BaSrScBiO6 in R3 by DFT-PBEsol => ΔH_f -2.54 eV/atom
Mg2NiO3(11-20) surface in P-3m1, #164, 6.0 Å thin film by DFT-HSE06 => ionization potential 5.25 eV
P4N3Cl11 in R3, #146, silicon incorporated on the nitrogen sublattice (Si_N), site fraction 1/6 by DFT-PBEsol => substitutional energy 3.00 eV
Ra2YOsO6 in Fm-3m, S substituting for O, 1 in 18 by r2SCAN+D3(BJ) (remark: not the ground state) => M_tot per cell 9 Bohr magnetons, maximum site-projected spin moment 1.611 Bohr magnetons
Hf2TiVN4 in R-3m, (11-20) surface, 7.7 Å film by DFT-HSE06 => electronic DOS in a window of about ±0.2 eV centered on the Fermi energy 0.230 states/eV per atom, spin polarization around the Fermi energy -36.48 %, maximum site-projected spin moment 1.485 Bohr magnetons
ordered In0.75Ga0.25P0.75Sb0.25(010) surface in Amm2, #38, 12.5 Å thin film by HISS => ionization potential 5.02 eV
La3MnGaS7 in P63, #173, phosphorus incorporated on the sulfur sublattice (P_S) (site 1 of 3), site fraction 1/14 by DFT-PBEsol (remark: not the ground state; doubtful: the moment doesn't fit the electron count, so bands are partly filled on this k-mesh) => M_tot per cell 8.5 Bohr magnetons, maximum site-projected spin moment 3.719 Bohr magnetons
zircon-type scandium vanadate in I41/amd, #141, palladium incorporated on the vanadium sublattice (Pd_V), site fraction 1/8 by DFT-HSE06 (remark: doubtful) => computed largest spacing between adjacent energy levels near the Fermi level 1.824 eV [experiment: undoped ScVO4 (I41/amd): optical gap = 3.49 eV (77 K, lowest band of the luminescence excitation spectrum)]
cesium hexafluoroaurate(11-20) surface in R-3m, #166, 12.1 Å thin film by PBEsol+D3 => ionization potential 8.54 eV
PdCu8, (100) film, about 12 Å thick ({110} on the underlying cubic axes), with Au for the outermost Cu by DFT-PBEsol => average nearest-neighbor distance ⟨d_NN⟩ 2.517 Å, vertical distance between the top and bottom atoms 10.77 Å, substituent–host nearest-neighbor distance in the film 2.615 Å
BaMgLa2O5 in Immm, #71 by DFT-HSE06 => computed largest spacing between adjacent energy levels near the Fermi level 3.987 eV, computed gap between the highest occupied and lowest unoccupied levels 3.987 eV
SrMg5Se6 in C2/m by SCAN+rVV10 => hole effective mass (harmonic mean over directions) 0.416 m_0
Hf3ZrN in Pm-3m, #221 by r2SCAN+SOC => electronic DOS in a window of about ±0.4 eV centered on the Fermi energy 0.801 states/eV per atom
Pd4Sn(100) surface in Fdd2, #43, 9.6 Å thin film by DFT-r2SCAN (remark: doubtful: the cells may differ in a second way, such as a distortion that only some of them made, so their differences needn't come from the stated change) => electronic DOS in a window of about ±0.2 eV centered on the Fermi energy 0.506 states/eV per atom
RbHS in P21/m, (010) surface, 5.0 Å film by GW (G₀W₀@r2SCAN) (remark: doubtful) => computed energy gap 6.32 eV
Y3Sb2S(10-10) surface in P-3m1, #164, 7.2 Å thin film by DFT-HSE06 => computed energy gap 0.00 eV
ordered Ba2PdTe0.5S0.5 in Imma, #74 by DFT-HSE06 => ΔH_f -1.29 eV/atom
ZrNi2Cu3 in Cmmm, #65 by MACE-MPA-0 (machine-learned potential) => mean atomic volume 13.5 Å3/atom
SrPtPd2As in C2/m, #12, calcium incorporated on the strontium sublattice (Ca_Sr), site fraction 1/6 by DFT-HSE06 => electronic DOS in a window of about ±0.4 eV centered on the Fermi energy 0.359 states/eV per atom
Y3Ag3Si2Ge(10-10) surface in P-62m, #189, 6.0 Å thin film by DFT-r2SCAN => electronic DOS in a window of about ±0.2 eV centered on the Fermi energy 0.314 states/eV per atom
ZrNi4In in F-43m, Sn substituting for In, 12.5% Sn by DFT-PBEsol => electronic DOS in a window of about ±0.4 eV centered on the Fermi energy 0.842 states/eV per atom
Sn3GeO5 in P21, #4, neutral missing tin atom (v_Sn) (site 2 of 3), 36-atom supercell, referenced to the pure elements by AM05 (remark: doubtful: it includes the strain energy of another functional's geometry) => E_form 2.13 eV
YCo2Si2 in I4/mmm, #139 by DFT (LDA) => electronic DOS in a window of about ±0.2 eV centered on the Fermi energy 0.620 states/eV per atom
ordered TaW0.5Mo0.5 in P4/mmm, #123 by DFT-PBEsol => mean atomic volume 16.4 Å3/atom